C20H14N2 (P-1): theory against experiment

Volume
- calculated, r2SCAN+rVV10: 9.79 Å³/atom
- expt.: 10.50 Å³/atom (173 K, diffraction)